At the LDA level, the Si$_{As}$ defect in trigonal Zn$_2$SrAs$_2$ in P-3m1 (1 in 12) (remark: doubtful: it includes the strain energy of another functional's geometry) shows a ΔE$_{sub}$ of 1.53 eV.
At the vdW-DF-cx level, a (11-20) slab of rhombohedral AlScN$_2$ in R3m (6.5 Å film) shows a calculated band gap of 2.10 eV.
According to GGA-PBE, trigonal Bi$_2$Mg$_2$Ca in P-3m1 has a volume of 30.7 Å^3/atom. Measurements on Bi2Mg2Ca (P-3m1) find a volume of 29.76 Å³/atom (diffraction).
At the r²SCAN level, a (100) slab of orthorhombic TaTiSiGe in Pmmn (7.2 Å film) shows a D(E) averaged from about 0.2 eV below to about 0.2 eV above E$_F$ of 0.460 states/eV per atom.
At the GGA-PBE level, CuAu-ordered Ga$_2$PAs shows a calculated maximum bandgap in the neighbourhood of the Fermi energy of 1.260 eV and a calculated ε(lowest unoccupied) − ε(highest occupied) of 1.260 eV. Experimentally, Ga2PAs (alloy, F-43m) has a band gap of 2.0 eV (300 K).
According to GGA-PBE, a (111) slab of cubic magnesium germanide (7.4 Å film) has a surface formation energy of 0.57 J/m^2.
According to RPBE, the (11-20) surface of GaAlN2 in P3m1 (4.8 Å film) has a VBM depth below vacuum of 5.30 eV.
At the PET-OMat-S+D3(BJ) (machine-learned potential) level, the (110) surface of zinc-blende HgSe in F-43m (20.0 Å film) shows a surface formation energy of 0.31 J/m^2.
According to r²SCAN, orthorhombic Cd$_4$S$_3$Te in Pmm2 has a highest zone-center phonon frequency of the computed cell of 281.9 cm⁻¹.
At the PET-OMAD-S (machine-learned potential) level, the neutral V$_{Si}$ defect in C11b tungsten disilicide (27-atom cell, Si-rich) shows a defect formation energy of 2.27 eV.
According to RPBE, a (010) slab of monoclinic AlInPAs in Cc (8.2 Å film) has an E$_{vac}$ − E$_{CBM}$ of 3.75 eV.
According to PBE+D3(BJ), F substituting for O (site 3 of 4) in a sheet of CuGaO2 (6.25% F) (remark: doubtful) has an electron work function of 4.94 eV.
At the SCAN level, the Bi$_{Nb}$ defect in trigonal NbHfN$_2$ in P-3m1 (1 in 8) shows a D(E) averaged from about 0.4 eV below to about 0.4 eV above E$_F$ of 0.230 states/eV per atom.
At the HSE06@PBE level, a sheet of PbI2 in P63mc (4 layers) shows a VBM depth below vacuum of 6.54 eV.
According to GGA-PBEsol, a (010) slab of monoclinic Sn$_2$Ge$_4$Se$_3$Te$_3$ in Cm (18.8 Å film) has a surface formation energy of 0.33 J/m^2.
According to rev-vdW-DF2, a sheet of monoclinic ReWS$_4$ in C2/m (1 layer) has a calculated band gap of 0.00 eV.